α-Si<sub>3</sub>N<sub>4</sub>, +2.4% (11-20) biaxial strain / revPBE+D3(BJ) / calculated minimum direct energy gap 4.650 eV; vs observed: unstrained Si3N4 (P31c): optical gap 5.6 eV (powder, diffuse reflectance edge)
Mg<sub>2</sub>Br<sub>3</sub>F, two-dimensional crystal / DFT-r2SCAN / electron effective mass 0.55 m0
trigonal W<sub>4</sub>S<sub>7</sub>Te (space group P3m1, No. 156), +1.5% axial strain in the [11-20] direction / PBE+D3(BJ) / cell parameter a 3.198 Å / unit-cell edge length c 24.62 Å / calculated density 8.207 g/cc / nearest-neighbor distance averaged over all atoms 2.433 Å / shortest W–X distance (X in the first shell) 2.397 Å / longest W–X distance (X = first-shell neighbor) 2.710 Å
ScCu2InO4 (space group P-3m1), +3% biaxial strain in the (0001) plane / DFT-r2SCAN / avg. in-plane stress (+ = tension) 5.932 GPa
rhombohedral Sn<sub>2</sub>CuPdNi<sub>4</sub> (space group R-3m, No. 166) / DFT-r2SCAN / N(E) within ~0.2 eV of E<sub>F</sub> 0.574 states/eV per atom
tetragonal In<sub>8</sub>AgCuMn<sub>2</sub> (space group P422, No. 89) / revTPSS (remark: doubtful: it includes the strain energy of another functional's geometry) / formation enthalpy 0.03 eV/atom
MoSe2, sheet / DFT-PBEsol / average in-plane Young's modulus of the sheet 113.2 N/m
rutile GeO<sub>2</sub>, +2.4% (001) biaxial strain / DFT-PBE / out-of-plane strain ε<sub>⊥</sub> for the (001) orientation -1.312 %
cubic Mo<sub>2</sub>Ni (space group Fm-3m, No. 225) / PET-OMat-S (machine-learned potential) (remark: without LO-TO splitting) / ω<sub>max</sub>(Γ) 193 cm⁻¹
orthorhombic SnTiPb<sub>2</sub>O<sub>6</sub> (space group Pmm2, No. 25), [010]–[001] shear strain: +3.6% / DFT-PBEsol / total energy per atom referenced to zero strain 2.124 meV atom⁻¹ / shear stress 1.870 GPa
HfTaMoC3 (space group P-3m1), P-3m1 order with 0% unlike pairs / DFT-r2SCAN / formation enthalpy -0.61 eV/atom
monoclinic MoHfN<sub>2</sub> (space group C2/m, No. 12) / SevenNet-l3i5 (machine-learned potential) / VRH shear modulus G 71.49 GPa / modulus of elasticity (Hill average) 189.9 GPa / ν<sub>VRH</sub> 0.328 / polycrystalline longitudinal elastic wave velocity v<sub>l</sub> 4.982 km s⁻¹ / transverse wave speed c<sub>T</sub> in a polycrystalline solid 2.521 km s⁻¹ / θ<sub>D</sub> from the mean sound velocity 376.5 K